rhombohedral BaTiO3 (space group No. 160) by HSE06 => calculated minimum direct energy gap 4.041 eV [experimental value: BaTiO3 (tetragonal, P4mm): smallest direct gap 3.05 eV (single crystal, 298 K, from k^2 extrapolation, optical absorption edge)]
rock salt CaSe (space group No. 225), -1.2% (001) biaxial strain by HSE06 => calculated minimum direct energy gap 4.019 eV [experimental value: unstrained CaSe (NaCl structure, Fm-3m): smallest direct gap 4.9 eV (2 K, at X)]
TiSiO4 (space group No. 119), uniaxial strain ∥ [110]: +2.4% by HSE06 => calculated minimum direct energy gap 3.846 eV
diamond-cubic Ge (space group No. 227), P = 4.5 GPa by PBE => calculated minimum direct energy gap 0.154 eV
zinc blende ZnS (space group No. 216), uniaxial strain ∥ [111]: +1.5% by HSE06@PBE => calculated minimum direct energy gap 3.330 eV [experimental value: unstrained ZnS (β, F-43m): band gap 3.6 eV (0 K)]
ordered Sc0.5In0.5N (space group No. 160), uniaxial strain ∥ [11-20]: +2.25% by HSEsol => calculated minimum direct energy gap 2.226 eV
HfSiC2 (space group No. 156) by r2SCAN => calculated minimum direct energy gap 1.652 eV
NaN3 (space group R-3m) by WC => calculated minimum direct energy gap 4.449 eV
ordered ZnS0.5Te0.5 (space group No. 156), P = 2 GPa by WC => calculated minimum direct energy gap 0.239 eV
zinc blende BP, P = 4 GPa by HSE06 => calculated minimum direct energy gap 4.426 eV [experimental value: BP (F-43m): smallest direct gap 4.25 eV (film, photo- and electroreflectance)]
cubic BN, P = 20 GPa by GW (G0W0@PBE) => calculated minimum direct energy gap 11.24 eV [experimental value: BN (hexagonal (layered), P63/mmc): smallest direct gap 6.42 eV (film, 300 K, photocurrent excitation spectroscopy)]
MgZnO2 (space group R3m) by PBEsol => calculated minimum direct energy gap 1.599 eV [experimental value: MgZnO2 (alloy, P63mc): band gap 4.5 eV (film)]
hexagonal LiO (space group No. 194), P = 6 GPa by HSEsol => calculated minimum direct energy gap 4.486 eV [experimental value: LiO (P63/mmc) at ambient pressure: optical gap 3.0 eV (powder, 295 K, UV/Vis diffuse reflectance)]
BSb (space group F-43m) by PBEsol => calculated minimum direct energy gap 2.730 eV
α-quartz SiO2 (space group P3121), at 4 GPa by HSE06@PBE => calculated minimum direct energy gap 8.199 eV [experimental value: SiO2 (P42/mnm) at ambient pressure: optical gap 8.75 eV (single crystal, 290 K, optical absorption threshold)]
ZnTe (zinc telluride) (space group No. 216), -1% (110) biaxial strain by PBEsol => calculated minimum direct energy gap 1.262 eV [experimental value: unstrained ZnTe (cubic, F-43m): band gap 2.25 eV (300 K)]